Calculated properties

At the DFT-PBE level, ordered Zr0.5Ti0.5Ge (space group Amm2) ([100] axis strained uniaxially by +1.5%) shows a lattice constant a of 7.664 Å, a lattice constant b of 3.838 Å, a lattice constant c of 4.856 Å, a density of 6.611 g/cm³, a mean distance to the nearest neighbour of 2.679 Å and a shortest distance from Ge to its first shell of neighbours of 2.643 Å.
According to DFT-PBE, the potassium platinum bromide K2PtBr6 (space group Fm-3m) (under 2 GPa) (remark: doubtful) has a hole mass (harmonic mean over directions) of 0.974 m_e.
At the PET-MAD-S 1.6 (machine-learned potential) level, ordered InSb0.25As0.75 (space group P-43m) shows a volume of 30.0 Å³/atom.
According to MACE-MPA-0 (machine-learned potential), ordered MgIn0.5Ga1.5O4 (space group R-3m) has a shear modulus (Hill average) of 70.22 GPa, a Young's modulus (Hill average) of 182.6 GPa, an elastic constant C11 of 259.1 GPa, an elastic constant C12 of 107.5 GPa, an elastic constant C13 of 88.19 GPa and an elastic constant C33 of 287.8 GPa.
At the PW91 level, B4 ZnO ([1-100] axis strained uniaxially by +2%) (remark: without LO-TO splitting) shows a top optical phonon of 530 cm-1. Experiment gives unstrained ZnO (P63mc) a highest zone-centre phonon of 551.7 cm⁻¹ (single crystal, 10 K, inelastic neutron scattering).
At the DFT-PBEsol level, the tin sulfide SnS2 (space group I-42d) shows a volume of 27.5 Å³/atom.
According to PET-OMat-S (machine-learned potential), intermetallic AuAg3 (space group Cmmm) (remark: without LO-TO splitting) has a top optical phonon of 158 cm-1.
At the GFN1-xTB (tight binding) level, Ga6P4SbAs (space group Cm) (remark: without LO-TO splitting) shows a top optical phonon of 328 cm-1.
At the PBE+U level, a two-dimensional (2D) nanosheet of nickel chloride NiCl2 (under an in-plane biaxial strain of +1.2%) shows a calculated band gap of 3.19 eV.
According to DFT-r2SCAN, TaV3O8 (space group Amm2) has a net moment of 0.33 μB/atom.
At the rSCAN level, PdNiGeSi (space group Pmn21) (remark: doubtful: it includes the strain energy of another functional's geometry) shows an energy of formation of -0.35 eV/atom.
According to DFT-PBE, the gallium aluminum antimonide GaAl6Sb7 (space group I-4m2) (-0.5% biaxial strain parallel to (001)) (remark: doubtful) has a mean electron mass of 0.16 m_e.
At the DFT-PBE level, the cesium hafnium fluoride Cs2HfF6 (space group P-3m1) (remark: doubtful: it includes the strain energy of another functional's geometry) shows an energy of formation of -3.42 eV/atom.
At the HSE06@PBE level, W2MoO9 (space group Cmmm) (+2.4% uniaxial strain along [010]) shows a calculated band gap of 1.82 eV.
According to AM05, HfZr2TiS8 (space group Pmm2) (remark: doubtful: it includes the strain energy of another functional's geometry) has an energy of formation of -1.23 eV/atom.
According to SevenNet-l3i5 (machine-learned potential), the strontium hafnium niobium oxide Sr2HfNbO6 (space group P4/mmm) has a shear modulus (Hill average) of 72.81 GPa, a Young's modulus (Hill average) of 190.5 GPa, an elastic constant C11 of 329.3 GPa, an elastic constant C12 of 88.99 GPa, an elastic constant C13 of 87.72 GPa and an elastic constant C33 of 302.0 GPa.